CoNiSi4 [Pmmn], point defect Ru_Co, 1 in 4
functional: DFT (r2SCAN)
energy of substitution: 0.55 eV

Rb2Mn3Se4 [Ibam], neutral point defect Mn_Rb, 36-atom cell, from the pure elements
functional: DFT (r2SCAN)
remark: not the ground state
defect formation energy: 3.84 eV

HfRuGe [Cc], Sn substituting for Ge (next to 3 Hf and 6 Ru), 1 in 12
functional: r2SCAN+SOC
DOS near EF (about ±0.4 eV): 0.351 states/eV per atom

BaRuIrAs2 [I-4m2]
functional: DFT (r2SCAN)
heat of formation: -0.82 eV per atom

Cs2SrMnBr6 (10-10) surface [P-3m1], 20.0 Å film
functional: DFT (r2SCAN)
total magnetic moment per atom: 0.50 Bohr magnetons per atom

CoPt3 [Pm-3m]
functional: DFT (PBEsol)
atomic volume: 14.1 Å^3/atom
measured: volume 14.06 Å³/atom (diffraction)

Ag7Cu2 [C2/m]
functional: vdW-DF2
DOS near EF (about ±0.4 eV): 0.275 states/eV per atom

V3Cr (010) surface [Immm], 4.1 Å film
functional: TM
remark: doubtful: it includes the strain energy of another functional's geometry
surface energy σ: 3.17 J/m^2

MgCdI4 [P2/m]
functional: HSE06+D3
calculated E_gap: 3.04 eV

HgZnSSe [Pm], (010) surface, 10.1 Å film
functional: DFT (r2SCAN)
ionisation energy: 5.86 eV

YZrB4 (11-20) surface [P6/mmm], 4.8 Å film
functional: SG4
remark: doubtful: it includes the strain energy of another functional's geometry
surface energy σ: 3.10 J/m^2

CuGa2AsTe2 [I-4m2]
functional: HSE12s
calculated E_gap: 1.04 eV

MgCdZn2O4 [R3m], neutral point defect Cd_Mg, 32-atom cell
functional: HSEsol
calculated largest energy gap near the Fermi level: 1.709 eV
calculated electronic gap between occupied and empty levels: 1.709 eV

CaAgCu2Ni2 [Imm2]
functional: DFT (LDA)
DOS near EF (about ±0.4 eV): 0.713 states/eV per atom

PtSnS (100) surface [Pca21], 9.2 Å film
functional: hybrid DFT (HSE06)
remark: doubtful: the k-points may have missed a band edge, or a crossing of bands
calculated Eg (direct): 0.787 eV

Ge5Se2Te3 [Cm]
functional: hybrid DFT (HSE06)
calculated largest energy gap near the Fermi level: 0.797 eV
calculated electronic gap between occupied and empty levels: 0.797 eV

Sc3CP (110) surface [Cmcm], 6.6 Å film
functional: DFT (r2SCAN)
surface energy σ: 1.72 J/m^2

La3Ni2IrZn3 [P-6]
functional: optB88-vdW
DOS near EF (about ±0.4 eV): 0.648 states/eV per atom

ZrMoTiSe3Te3 [Cm]
functional: r2SCAN+rVV10
average nearest-neighbor distance around Mo (CN = 8): 2.832 angstrom
average nearest-neighbor distance around Zr (CN = 8): 2.948 angstrom

AlB2-type tantalum diboride, point defect O_B, 1 in 16
functional: DFT (PBEsol)
DOS near EF (about ±0.4 eV): 0.261 states/eV per atom

Y2IrNiAl [Imm2], neutral point defect v_Ni, 30-atom cell
functional: DFT (PBEsol)
DOS near EF (about ±0.4 eV): 0.754 states/eV per atom

Rh8Co (001) surface [I4/mmm], 3.7 Å film
functional: HISS
remark: not the ground state
total magnetic moment per atom: 1.59 Bohr magnetons per atom

Ag3In (100) surface [I4/mmm], 8.3 Å film
functional: DFT (LDA)
remark: doubtful
DOS near EF (about ±0.2 eV): 0.314 states/eV per atom

In3PAs2 [Pm], point defect S_P (site 1 of 2), 1 in 4
functional: DFT (PBEsol)
remark: doubtful
energy of substitution: -0.18 eV

InSiTe3 [P-31m]
functional: r2SCAN-L
calculated largest energy gap near the Fermi level: 0.651 eV
calculated electronic gap between occupied and empty levels: 0.651 eV

Y3Pd2Al (110) surface [P4/mmm], 4.9 Å film
functional: DFT (PBEsol)
workfunction: 3.09 eV

IrPt7Ni2 [Cm]
functional: SevenNet-l3i5 (machine-learned potential)
B0: 160 GPa

CaNi8 [I4/mmm], neutral H interstitial, 27-atom cell, from the pure elements
functional: r2SCAN+rVV10
remark: doubtful: it includes the strain energy of another functional's geometry
defect formation energy: -0.20 eV

InGaAsSb (110) surface [P2221], 8.6 Å film
functional: DFT (PBEsol)
ionisation energy: 4.74 eV

Cr4AuGaC2 [P-6m2], Se substituting for C, 1 in 8
functional: BEEF-vdW
remark: doubtful
spin polarisation near the Fermi level: 15.33 %
total magnetization of the cell: 8.747 μ_B
highest spin magnetic moment among all atomic sites: 2.427 μ_B

SrRu2IrGa4 [R-3m], point defect Pt_Ir, 1 in 4
functional: DFT (PBEsol)
DOS near EF (about ±0.4 eV): 0.513 states/eV per atom

ZrCo4Ge6 (001) surface [I-42m], 4.3 Å film
functional: DFT (PBEsol)
DOS near EF (about ±0.2 eV): 0.635 states/eV per atom